Simulation summary

cesium zinc trifluoride (P63/mmc, no. 194) | r2SCAN | shear modulus G 31 GPa | modulus of elasticity 80 GPa
SrPtSb2 (Cmcm, no. 63) | r2SCAN+rVV10 | shear modulus G 23 GPa | modulus of elasticity 62 GPa
ScTiH3 (P4/nmm) | r2SCAN | shear modulus G 67 GPa | modulus of elasticity 168 GPa
Cu2Ta3NbO11 (P21, no. 4) | r2SCAN+U | shear modulus G 59 GPa | modulus of elasticity 160 GPa
Mg11N (P-3m1, no. 164) | r2SCAN | shear modulus G 26 GPa | modulus of elasticity 66 GPa
Mg2ZrS3 (P-3m1, no. 164) | r2SCAN+rVV10 | shear modulus G 63 GPa | modulus of elasticity 157 GPa
KAlV3O8 (Cm) | r2SCAN+U | shear modulus G 66 GPa | modulus of elasticity 175 GPa
boron nitride (P63mc, no. 186) | r2SCAN | shear modulus G 73 GPa | modulus of elasticity 193 GPa [measured: BN (hexagonal, P63/mmc): Young's modulus 84 GPa (ceramic, hot-pressed, parallel direction); BN (zincblende, F-43m): shear modulus 399 GPa (single crystal, Brillouin scattering)]
TiNb2C3 (Immm, no. 71) | r2SCAN | shear modulus G 215 GPa | modulus of elasticity 519 GPa
YHf2N3 (I4/mmm, no. 139) | r2SCAN | shear modulus G 169 GPa | modulus of elasticity 410 GPa
LuCu6Ta7O22 (P-1, no. 2) | r2SCAN+U | shear modulus G 48 GPa | modulus of elasticity 134 GPa
Pd12P2H5 (Pmm2) | r2SCAN | shear modulus G 48 GPa | modulus of elasticity 133 GPa